r²SCAN with HSE06 band edges gives the Al_Si defect in orthorhombic calcium thiosilicate (Pnma, #62) (growth conditions giving the lowest defect formation energy) a defect formation energy at mid-gap of -0.02 eV.
r²SCAN predicts that monoclinic LiSr2ReN4 (P21/m, #11) has a calculated VBM–CBM gap of 2.20 eV.
r²SCAN with HSE06 band edges predicts that the N_S defect in orthorhombic Dy2ZnS4 (Pnma, #62) (Wyckoff 4c, x = 0.41, y = 0.25, z = 0.27, in the chemical potential limit that most favors the defect) has a formation energy (charge +2, Fermi level at VBM) of 1.73 eV and a formation energy (charge -1, Fermi level at VBM) of 2.70 eV.
r²SCAN predicts that the (111) surface plane of cubic ScAu2In (Fm-3m, #225) (terminated by a half layer of In over Au) has a surface energy per unit area of 1.07 J/m^2.
r²SCAN+rVV10 gives the (0001) surface plane of rhombohedral antimony selenide (R-3c, #167) (terminated by Sb over 3 Se, from the bulk band edges) an ionisation energy of 3.87 eV. In experiments on Sb2Se3 (orthorhombic, Pbnm setting, Pnma), the ionisation energy is 5.13 eV ((100) face, XPS valence band edge and secondary electron cut-off).
r²SCAN+rVV10 gives orthorhombic Pa(PO4)F2 (Pmmn, #59) a ΔH_f of -3.27 eV/atom.
r²SCAN predicts that the (2-1-11) surface of Zr6O (P-31m) (ending in 3 Zr over O) has an outward displacement of the outermost Zr atoms relative to the slab centre of -0.12 Å.
r²SCAN with HSE06 band edges gives the Li_Hg defect in aktashite (Cu6Hg3As4S12) an acceptor ionization energy (0/-) of 0.04 eV and an E_c − ε(0/-) of 1.21 eV.
r²SCAN predicts that the (100) surface plane of A15 Ta3Sb (terminated by a half layer of Ta over Ta2Sb) has a WF of 3.85 eV.
r²SCAN with HSE06 band edges predicts that the Va_P defect in orthorhombic K2LiAlP2 (Ibam, #72) has an ε(2+/+) − E_v of 0.38 eV, an E_c − ε(2+/+) of 2.27 eV, an ε(+/0) − E_v of 1.85 eV, a donor ionization energy (+/0) of 0.79 eV, an acceptor ionization energy (0/-) of 2.59 eV and an E_c − ε(0/-) of 0.06 eV.
r²SCAN+rVV10 gives the (001) surface plane of orthorhombic ordered Cd0.25Zn0.75Se (Amm2, #38) (terminated by a half layer of CdZn over Se, from the bulk band edges) an ionisation energy of 5.40 eV.
r²SCAN with HSE06 band edges predicts that the Va_O defect in orthorhombic ordered Mg0.25Cd0.75O (Pmmm, #47) (1e Wyckoff site, (x, y, z) = (0, 0.5, 0)) (remark: further charges may be stable) has an ε(2+/+) − E_v of 1.27 eV, an E_c − ε(2+/+) of 0.01 eV and a donor ionization energy (+/0) of 0.00 eV.